First-principles data

AtCl<sub>3</sub> (Cmc2<sub>1</sub>, no. 36) by rev-vdW-DF2 -> volume 31 Å³ per atom
GaAl3As4 (P-43m), +3% biaxial strain in the (001) plane by PET-OMat-S+D3(BJ) (machine-learned potential) -> energy relative to the unstrained cell 13.03 meV/atom, mean in-plane stress, positive in tension 2.975 GPa
alpha-bismuth, under biaxial strain of +1.6% in the (11-20) plane by PET-OMat-S (machine-learned potential) (remark: without LO-TO splitting) -> highest zone-center phonon frequency 89 cm⁻¹ [lab value: unstrained Bi (rhombohedral, R-3m): highest zone-centre phonon 100 cm⁻¹ (inelastic neutron scattering)]
intermetallic Ta<sub>2</sub>Mo<sub>3</sub> (R-3m, no. 166), lattice fixed to that of V<sub>2</sub>Mo<sub>3</sub> by PET-OMat-S (machine-learned potential) (remark: without LO-TO splitting) -> highest zone-center phonon frequency 287 cm⁻¹
intermetallic NbNi<sub>3</sub>Al<sub>4</sub> (Pm, no. 6) by MACE-MPA-0 (machine-learned potential) (remark: without LO-TO splitting) -> highest zone-center phonon frequency 383 cm⁻¹
intermetallic CaNiAg (Imma, no. 74) by DFT (r2SCAN) -> density 6.254 g/cm³, mean distance to the nearest neighbour 2.779 Å, lattice constant a 5.305 Å, lattice constant b 5.572 Å, lattice constant c 7.424 Å, mean distance from the Ni site to its 6 nearest neighbours 2.666 Å
Ta3VRh4 (I4/mmm) by DFT-PBEsol -> formation energy -0.4 eV per atom
Tl<sub>4</sub>AsBi<sub>3</sub> (P-43m, no. 215) by DFT (r2SCAN) -> formation energy 0.2 eV per atom
ZnTe (P6422), -2.4% biaxial strain in the (11-20) plane by hybrid DFT (HSE06) -> lowest optical phonon at the zone centre (negative if imaginary) 49.08 cm⁻¹
intermetallic Rh<sub>4</sub>Pt (I4/m, no. 87), lattice fixed to that of Rh<sub>4</sub>Ni by DFT-PBEsol -> density of states within about 0.2 eV of the Fermi level 1.252 states/eV per atom
GeSiC2 (R3m), +1% uniaxial strain along [0001] by GFN1-xTB (tight binding) -> energy relative to the unstrained cell 1.422 meV/atom, uniaxial stress, positive in tension 3.696 GPa
intermetallic Pd<sub>4</sub>SnBi (F-43m, no. 216) by hybrid DFT (HSE06) -> density of states within about 0.2 eV of the Fermi level 0.881 states/eV per atom
titanium diselenide (R-3m, no. 166) by r2SCAN+rVV10 (remark: without LO-TO splitting) -> highest zone-center phonon frequency 304 cm⁻¹
MgSiSe<sub>3</sub> (R-3, no. 148) by rMS-RPBEl -> formation energy -0.6 eV per atom
In<sub>4</sub>P<sub>3</sub>As (P3m1, no. 156) by DFT-PBEsol -> lowest optical phonon at the zone centre (negative if imaginary) 37.74 cm⁻¹, mean lattice thermal conductivity at 300 K 29.51 W/(m K), lattice thermal conductivity across the c axis at 300 K 30.54 W/(m K), lattice thermal conductivity along the c axis at 300 K 27.46 W/(m K), mean lattice thermal conductivity at 300 K with a single isotope of each element 29.62 W/(m K)
K<sub>4</sub>CdAs<sub>2</sub> (potassium cadmium arsenide) (R-3m, no. 166) by DFT (r2SCAN) -> volume 38 Å³ per atom [lab value: volume 38.42 Å³/atom (diffraction)]
InGa<sub>2</sub>AlP<sub>4</sub> (indium gallium aluminum phosphide) (Amm2, no. 38) by GFN1-xTB (tight binding) -> volume 23 Å³ per atom
BaAgPO4 (I-4) by DFT (r2SCAN) -> volume 19 Å³ per atom
magnesium oxide (P3m1, no. 156) by DFT (r2SCAN) -> lowest optical phonon at the zone centre (negative if imaginary) 87.96 cm⁻¹, mean lattice thermal conductivity at 300 K 74.57 W/(m K), lattice thermal conductivity across the c axis at 300 K 83.75 W/(m K), mean lattice thermal conductivity at 300 K with a single isotope of each element 82.64 W/(m K) [lab value: MgO (Fm-3m): thermal conductivity 37 W/(m K) (ceramic, 300 K), thermal conductivity 60 W/(m K) (295 K)]
Sr<sub>2</sub>SeH<sub>2</sub> (P-3m1, no. 164) by BEEF-vdW -> elastic constant C13 22.23 GPa, elastic constant C33 70.11 GPa, elastic constant C44 27.72 GPa, Poisson's ratio (Hill average) 0.218, longitudinal speed of sound in a polycrystal 4.295 km/s, transverse speed of sound in a polycrystal 2.578 km/s
hcp iridium by DFT (r2SCAN) -> density of states within about 0.2 eV of the Fermi level 1.156 states/eV per atom, shear modulus (Hill average) 153.6 GPa, Young's modulus (Hill average) 405.6 GPa, energy relative to the fcc structure 93.11 meV/atom, Poisson's ratio (Hill average) 0.320, longitudinal speed of sound in a polycrystal 5.110 km/s [lab value: Ir (Fm-3m): shear modulus 209 GPa (polycrystal, 298 K); Ir (cubic, Fm-3m): longitudinal speed of sound 5.416 km/s (0 K); Ir (fcc, Fm-3m): Young's modulus 528 GPa, Poisson's ratio 0.26 (298 K, annealed)]
CdGa4Sb4Te (R3m) by DFT (r2SCAN) (remark: doubtful) -> lattice thermal conductivity along the c axis at 300 K 5.789 W/(m K)
MgCdS<sub>2</sub> (magnesium cadmium sulfide) (P4/mmm, no. 123) by DFT (r2SCAN) (remark: without LO-TO splitting) -> highest zone-center phonon frequency 280 cm⁻¹
AlB<sub>2</sub>N<sub>3</sub> (P3m1, no. 156), under biaxial strain of +1% in the (11-20) plane by DFT (r2SCAN) -> volume 8 Å³ per atom